compound	symmetry	theory	remark	result	experiment
AgMn2Te4	Fd-3m	DFT-r2SCAN	-	largest atomic moment 3.96 μB; magnetisation 0.42 T; size of the spin polarisation at Fermi level 82 %; lead of parallel spins over the best other order 66 meV per magnetic atom	-
inverse spinel magnesium ferrite	Imma, No. 74	DFT-r2SCAN	-	largest atomic moment 3.79 μB; magnetisation 0.00 T; lead of parallel spins over the best other order -315.9 meV per magnetic atom	MgFe2O4 (magnesioferrite, Fd-3m): saturation magnetisation = 0.138 T; MgFe2O4 (spinel, Fd-3m): ordered moment = 2.48 μB (for Fe, Fe3+ on octahedral B site, 14 mol% Mg on A sites, neutron diffraction)
SrCr2Se4	Imma	DFT-r2SCAN	-	largest atomic moment 3.07 μB; magnetisation 0.42 T; lead of parallel spins over the best other order 31 meV per magnetic atom	-
CrMgLiF6	P42nm, No. 102	r2SCAN+U	the magnetic order is undecided	largest atomic moment 2.42 μB; magnetisation 0.37 T; lead of parallel spins over the best other order 0.0 meV per magnetic atom	-
SnPdMn	F-43m, No. 216	r2SCAN+rVV10	-	largest atomic moment 4.12 μB; magnetisation 0.79 T; size of the spin polarisation at Fermi level 27 %; lead of parallel spins over the best other order 59 meV per magnetic atom	-
MnW2B2	P4/mbm, No. 127	DFT-r2SCAN	-	largest atomic moment 2.42 μB; magnetisation 0.00 T; size of the spin polarisation at Fermi level 0.0 %; lead of parallel spins over the best other order -36 meV per magnetic atom	-
NpAu2Ge2	C2/m	DFT-r2SCAN	-	largest atomic moment 3.85 μB; magnetisation 0.00 T; size of the spin polarisation at Fermi level 0.0 %; lead of parallel spins over the best other order -13 meV per magnetic atom	-
MnRh4Ga3	Im-3m	DFT-PBE	-	largest atomic moment 3.64 μB; magnetisation 0.00 T; size of the spin polarisation at Fermi level 0.0 %; lead of parallel spins over the best other order -45.2 meV per magnetic atom	-
NpPt2Ge2	P4/nmm	DFT-r2SCAN	-	largest atomic moment 3.80 μB; magnetisation 0.00 T; size of the spin polarisation at Fermi level 0.0 %; lead of parallel spins over the best other order -8 meV per magnetic atom	-
Mn2Pd5Ge	P4/mmm	DFT-PBE	-	largest atomic moment 4.02 μB; magnetisation 0.02 T; size of the spin polarisation at Fermi level 20 %; lead of parallel spins over the best other order -61 meV per magnetic atom	-
GdBaRbH6	P-6, No. 174	DFT-r2SCAN	-	largest atomic moment 6.90 μB; magnetisation 0.00 T; lead of parallel spins over the best other order -5 meV per magnetic atom	-
NpBaN2	P63/mmc, No. 194	DFT-r2SCAN	the magnetic order is undecided	largest atomic moment 2.66 μB; magnetisation 0.49 T; size of the spin polarisation at Fermi level 90 %; lead of parallel spins over the best other order 4 meV per magnetic atom	-
Co5CeP3	P4/mmm, No. 123	DFT-r2SCAN	-	largest atomic moment 1.37 μB; magnetisation 0.61 T; size of the spin polarisation at Fermi level 35 %; lead of parallel spins over the best other order 10 meV per magnetic atom	-
Mn3AsSe2	R3m, No. 160	DFT-r2SCAN	-	largest atomic moment 4.29 μB; magnetisation 0.40 T; size of the spin polarisation at Fermi level 93 %; lead of parallel spins over the best other order -64 meV per magnetic atom	-
Ni2Ac2O5	Pmmm, No. 47	r2SCAN+U	-	largest atomic moment 1.53 μB; magnetisation 0.19 T; size of the spin polarisation at Fermi level 100 %; lead of parallel spins over the best other order 8 meV per magnetic atom	-
OsMnSi2	Fm-3m, No. 225	DFT-r2SCAN	-	largest atomic moment 0.60 μB; magnetisation 0.15 T; size of the spin polarisation at Fermi level 45 %; lead of parallel spins over the best other order 8 meV per magnetic atom	-
CsCoCrSe2	I-4m2	DFT-r2SCAN	-	largest atomic moment 3.48 μB; magnetisation 0.19 T; size of the spin polarisation at Fermi level 100 %	-
hexagonal silver nickel oxide	P63/mmc, No. 194	r2SCAN+rVV10	-	largest atomic moment 0.98 μB; magnetisation 0.26 T; size of the spin polarisation at Fermi level 100 %; lead of parallel spins over the best other order 13 meV per magnetic atom	AgNiO2 (2H hexagonal, charge-ordered sqrt3 x sqrt3 cell, P6322): ordered moment = 1.522 μB (for Ni, 4 K, neutron powder diffraction)
TlEu3C	Pm-3m, No. 221	DFT-r2SCAN	-	largest atomic moment 6.60 μB; magnetisation 0.00 T; size of the spin polarisation at Fermi level 0.0 %; lead of parallel spins over the best other order -3 meV per magnetic atom	-
BaNiRh3O8	R-3m	r2SCAN+U	the magnetic order is undecided	largest atomic moment 1.56 μB; magnetisation 0.00 T; size of the spin polarisation at Fermi level 0.0 %; lead of parallel spins over the best other order -45 meV per magnetic atom	-
Mo2AgF14	P-1, No. 2	r2SCAN+U	the magnetic order is undecided	largest atomic moment 0.57 μB; magnetisation 0.05 T; lead of parallel spins over the best other order 0.0 meV per magnetic atom	-
Mn5LiGe2	I-42d, No. 122	DFT-PBE	-	largest atomic moment 2.81 μB; magnetisation 0.24 T; size of the spin polarisation at Fermi level 100 %	-
Fe2Ga3S7	P1	r2SCAN+rVV10	-	largest atomic moment 3.50 μB; magnetisation 0.00 T; lead of parallel spins over the best other order -90 meV per magnetic atom	-
V2(SO4)3	R-3	DFT-r2SCAN	-	largest atomic moment 1.56 μB; magnetisation 0.21 T; lead of parallel spins over the best other order 3 meV per magnetic atom	-